Simulation summary

| compound | symmetry | system | method | remark | result | observed |
|---|---|---|---|---|---|---|
| AuSiAs | F-43m | - | DFT-LDA | - | average volume per atom 19 Å^3/atom | - |
| MoCrS4 | P-6m2 | - | r²SCAN+rVV10 | - | computed Eg (direct) 0.732 eV | - |
| WTiSSe3 | No. 156 | - | GFN1-xTB (tight binding) | without LO-TO splitting | maximum zone-center phonon frequency (no LO-TO splitting) 403 1/cm | - |
| cubic perovskite NaSbO3 | - | - | MACE-MPA-0 (machine-learned potential) | - | lowest optical phonon frequency at Γ (imaginary shown as negative) 68.01 1/cm | - |
| ordered Mg0.5Zn0.5O | No. 166 | ε = -3% along [0001], all other strain components zero | HSE06@PBE | - | computed bandgap 4.7 eV | Mg0.5Zn0.5O (alloy): band gap = 4.5 eV (film, metastable solid solution) |
| Sn3S2Se | P-3m1 | - | PET-MAD-S 1.6 (machine-learned potential) | - | bulk modulus 53 GPa | - |
| In4Se3S | P3m1 | - | PET-OMAD-S+D3(BJ) (machine-learned potential) | - | lowest optical phonon frequency at Γ (imaginary shown as negative) 25.13 1/cm | - |
| TiSn4S8Se2 | P3m1 | - | rev-vdW-DF2 | - | theoretical density 4.531 g cm⁻³; average nearest-neighbor distance 2.584 angstrom; lattice constant a 3.671 angstrom; c-axis length 29.43 angstrom; average distance from the Ti site to its 6 nearest neighbors 2.488 angstrom | - |
| SnGeSb4S8 | No. 8 | - | PET-OMAD-S (machine-learned potential) | - | lowest optical phonon frequency at Γ (imaginary shown as negative) -130.6 1/cm | - |
| Pb2HfSnO6 | No. 123 | - | DFT (PBEsol) | doubtful | direction-averaged hole mass mh (harmonic mean) 1.622 m₀ | - |
| Pr3Fe3Zn8Ga | No. 221 | - | DFT (PBE) | - | lattice constant a 6.554 angstrom | - |
| TiSiO4 | No. 4 | with the lattice vectors of GeSiO4 | DFT (PBE) | - | computed Eg (direct) 4.008 eV | - |
| CaPt5 | P6/mmm | +2% biaxial strain in the (11-20) plane | r2SCAN meta-GGA | - | mean density of states in a window of roughly ±0.2 eV centred on EF 0.574 states/eV per atom | - |
| Na2CrFeF6 | No. 12 | - | DFT (PBE) | - | mean density of states in a window of roughly ±0.2 eV centred on EF 0.437 states/eV per atom; near-EF spin polarization -22.83 %; largest atomic spin magnetic moment 3.285 μ_B | - |
| HfTiO2S2 | Cmmm | - | MACE-MPA-0 (machine-learned potential) | - | formation enthalpy -2.2 eV atom⁻¹ | - |
| In2GaSb3 | Imm2 | - | r2SCAN meta-GGA | - | average volume per atom 33 Å^3/atom | - |
| SiGe9 | Imm2 | - | PET-OMat-S (machine-learned potential) | - | bulk modulus 58 GPa | - |
| ordered Ta1.5Nb1.5Ge | No. 155 | - | DFT (PBEsol) | - | lattice constant a 7.227 angstrom; c-axis length 8.852 angstrom; theoretical density 12.03 g cm⁻³; average nearest-neighbor distance 2.629 angstrom; distance from niobium to the closest atom in its first coordination shell 2.555 angstrom; distance from Nb to its farthest first-shell neighbor 3.141 angstrom | - |
| GaAs | - | - | TASK | - | direction-averaged hole mass mh (harmonic mean) 0.153 m₀ | hole mass = 0.51 m_e (density-of-states) |
| RhCo | P-6m2 | - | DFT (PBE) | - | mean density of states in a window of roughly ±0.2 eV centred on EF 1.174 states/eV per atom; average Fermi velocity 3.458 10⁵ m/s; near-EF spin polarization -6.93 %; largest atomic spin magnetic moment 1.893 μ_B | - |
| W3MoS4Te4 | No. 6 | - | PBE+D3(BJ) | - | average volume per atom 22 Å^3/atom | - |
| NiAs-type CrSe | - | - | DFT (PBE) | not the ground state | average volume per atom 19 Å^3/atom | volume = 17.97 Å³/atom (diffraction) |
| ZnTiO3 | Pna21 | - | DFT (PBE) | - | lattice constant a 5.347 angstrom; b lattice parameter 5.088 angstrom; c-axis length 7.673 angstrom; theoretical density 5.131 g cm⁻³; average nearest-neighbor distance 1.895 angstrom | ZnTiO3 (R-3): density = 5.16 g/cm³ |
| KSbO2S | No. 99 | under +4.5% shear between [001] and [110] | MACE-MPA-0 (machine-learned potential) | - | strain-induced change in total energy 2.900 meV atom⁻¹; shearing stress (τ) 1.053 GPa | - |
| TaNbN2 | Pmm2 | at 5 GPa | DFT-LDA | - | lattice constant a 2.839 angstrom; b lattice parameter 2.904 angstrom; c-axis length 5.027 angstrom; theoretical density 12.09 g cm⁻³; average nearest-neighbor distance 2.189 angstrom; distance from nitrogen to the closest atom in its first coordination shell 2.182 angstrom | - |
| ordered In0.5Ga0.5N | No. 186 | 4 GPa | HSE06@PBE | - | computed Eg (direct) 1.394 eV | In0.5Ga0.5N (alloy, wurtzite, P63mc): band gap = 1.75 eV (film, 295 K, optical absorption) |
| ZrZn3 | No. 225 | - | r2SCAN meta-GGA | - | mean density of states in a window of roughly ±0.2 eV centred on EF 0.300 states/eV per atom; average Fermi velocity 5.765 10⁵ m/s | - |
| In4P2AsSb | No. 115 | under biaxial strain of -1.5% in the (001) plane | GFN1-xTB (tight binding) | - | strain-induced change in total energy 2.391 meV atom⁻¹; mean biaxial stress (tension positive) -0.889 GPa | - |
| hexagonal diamond Si | - | under biaxial strain of -2.25% in the (0001) plane | SCC-DFTB (tight binding) | without LO-TO splitting | maximum zone-center phonon frequency (no LO-TO splitting) 518 1/cm | unstrained Si (4-layer polytype, P63/mmc): highest zone-centre phonon = 516 cm⁻¹ (powder, Raman at room temperature) |
| MgCr2O4 | Cmc21 | +0.5% uniaxial strain along [001] | DFT (PBE) | - | net magnetization 0.0 μB per atom | - |
| Ag4PdNiSn2 | P-4m2 | +4.5% shear strain between [001] and [110] | PW91 | doubtful | DOS(EF) 0.428 states/eV per atom | - |
| LiAlSe2 | No. 33 | - | DFT (PBEsol) | - | average volume per atom 23 Å^3/atom | - |